Simulation summary

r²SCAN+D3(BJ) run on LiYI4 (space group C2/m) finished: volume = 37.0 Å^3/atom
HSE06 run on orthorhombic RuMo₂TiN₂ (space group Imm2, orthorhombic) finished: volume = 11.5 Å^3/atom
r²SCAN+rVV10 run on CoPt3Al4 (space group R3) finished: volume = 13.8 Å^3/atom
PBEsol run on rhombohedral Bi₂Al₂Ca (space group R3̄m, rhombohedral) finished: volume = 29.9 Å^3/atom
rVV10 run on orthorhombic AsF₃ (space group Pna2₁, orthorhombic), at 3 GPa finished: volume = 13.4 Å^3/atom
TM run on cubic GaAlY₆N₂ (space group Fm3̄m, cubic) finished: volume = 21.3 Å^3/atom
rev-vdW-DF2 run on gray Se, -0.8% biaxial strain in the (11-20) plane finished: volume = 25.4 Å^3/atom [measured: unstrained Se (P3121): volume 27.26 Å³/atom (diffraction)]
PBEsol run on orthorhombic AlSc₆YN₈ (space group Cmmm, orthorhombic) finished: volume = 11.2 Å^3/atom
HISS run on rhombohedral Ge₆SiC (space group R3m, rhombohedral) finished: volume = 19.3 Å^3/atom
r²SCAN run on rhombohedral ZnGeS₃ (space group R3̄, rhombohedral) finished: volume = 19.8 Å^3/atom
PBEsol+D3 run on trigonal AlB₂N₃ (space group P3m1, trigonal) finished: volume = 7.4 Å^3/atom
LDA run on hexagonal InPdTi₄C₂ (space group P6̄m2, hexagonal) finished: volume = 13.4 Å^3/atom